Simulation summary

PdAsP (space group Cc)
functional: hybrid DFT (HSE06)
computed bandgap: 1.02 eV
lab value: PdAsP (phase not stated): band gap = 0.45 eV (ceramic, thermal gap, from data above 550 K, resistivity vs temperature)

CsK2OI (space group P4/mmm)
functional: r²SCAN+rVV10
remark: without LO-TO splitting
top zone-centre optical mode: 186 cm-1

PtLaSi$_3$ (space group I4mm)
functional: DFT-PBEsol
volume per atom: 18.0 Å3/atom

LaC$_6$ (space group P6/mmm)
functional: DFT-PBEsol
mass density: 4.53 g/cm3
DOS at the Fermi level: 0.25 per eV per atom

MgKP (space group P6$_3$/mmc)
functional: r²SCAN+rVV10
mass density: 1.93 g/cm3
crystal binding energy relative to isolated atoms: 2.75 eV atom⁻¹

CeLi$_2$Br$_4$Cl$_2$ (space group C2/m)
functional: hybrid DFT (HSE06)
computed minimum direct band gap: 2.24 eV

GaPH$_2$Br$_2$ (space group Imm2)
functional: hybrid DFT (HSE06)
computed minimum direct band gap: 3.72 eV

cubic CsMgBr₃ (cesium magnesium bromide) (space group Pm3̄m)
functional: r²SCAN+rVV10
net magnetic moment μ: 0.00 μB/atom

KInC$_2$O$_6$ (space group R-3)
functional: hybrid DFT (HSE06)
ε$_s$: 6.8

NaKAs$_2$H$_4$ (space group C2)
functional: DFT (r2SCAN)
ε$_∞$ (r2SCAN): 3.72

MnLiAs (space group P4/nmm)
functional: DFT (r2SCAN)
volume per atom: 18.2 Å3/atom
lab value: volume = 18.72 Å³/atom (diffraction)

BaZn2Ge2O7 (space group Cmcm)
functional: DFT (r2SCAN)
B: 90 GPa
shear modulus G: 25 GPa
modulus of elasticity: 69 GPa

TaCuO$_2$F$_2$ (space group Cmcm)
functional: r²SCAN+rVV10
volume per atom: 12.7 Å3/atom

CoTiSb (space group F-43m), element: Sb, at: X
functional: a learned potential, harmonic, on a structure that the potential relaxed and DFT didn't
lowest zone-center optical phonon frequency (MLIP, imaginary shown as negative): 237 cm-1
ML-potential frequency of the top Gamma-point phonon excluding the LO shift: 266 cm-1
phonon ω$_{min}$ over cell-doubling q (ML potential, < 0 if imaginary): 115 cm-1
frequency of the most unstable phonon mode with a machine-learned interatomic potential (negative, or 0 if all modes are stable): 0 cm-1
MLIP maximum phonon frequency: 324 cm-1
mean phonon frequency ⟨ω⟩ (MLIP): 211 cm-1
lab value: highest zone-centre phonon = 264 cm⁻¹ (half-Heusler, 300 K, Raman spectroscopy)

BiRbCl$_2$F$_2$ (space group P2$_1$/m)
functional: DFT (r2SCAN)
clamped-ion dielectric permittivity ε(∞): 2.85

LaRh2Sb2 (space group P4/nmm)
functional: DFT (r2SCAN)
remark: the magnetic order is undecided
net magnetic moment μ: 0.00 μB/atom

NaSeO$_2$F (space group Cc)
functional: DFT (r2SCAN)
largest squared coupling factor of the longitudinal thickness mode: 15.4 %
maximum longitudinal piezoelectric strain coefficient: 21.6 pC/N
maximum longitudinal piezoelectric stress coefficient: 0.69 C/m2
g$_{33}$,max: 307.2 mV m/N
d$_h$: 12.5 pC/N
maximum shear-mode piezoelectric charge coefficient: 21.3 pC/N

Cs2AlBrF4 (space group P4/mmm)
functional: r²SCAN+rVV10
net magnetic moment μ: 0.00 μB/atom

Hg$_4$Ca$_3$Po (space group R-3m)
functional: r²SCAN, from the Fermi surface
⟨ω$_p$⟩: 3.12 eV

Nb$_2$Mg$_4$O$_9$ (space group P-3c1)
functional: DFT (r2SCAN)
remark: without LO-TO splitting
top zone-centre optical mode: 807 cm-1

K$_2$TiB$_2$O$_6$ (space group R-3m)
functional: DFT (r2SCAN)
formation energy: -2.72 eV atom⁻¹

PtAg$_2$Br$_6$ (space group R-3)
functional: r²SCAN+rVV10
computed minimum direct band gap: 1.30 eV

Ti2O3F (space group P4/mmm)
functional: r²SCAN+rVV10
transparency bandwidth above the lowest plasmon energy: 0.98 eV
hyperbolic window width ΔE: 1.30 eV
chroma in the L*a*b* color space: 48
L* value: 47
colour coordinate a*: 46
b* color value (+ yellow, − blue): 16

TcZr$_2$Sc (space group Fm-3m)
functional: DFT (r2SCAN)
remark: the magnetic order is undecided
maximum atomic magnetic moment μ$_{max}$: 0.08 μB
saturation magnetisation μ_0M_s: 0.03 T
spin polarization ratio at the Fermi energy (absolute value): 1 %
E(lowest non-FM order) − E(FM): 0.0 meV per magnetic atom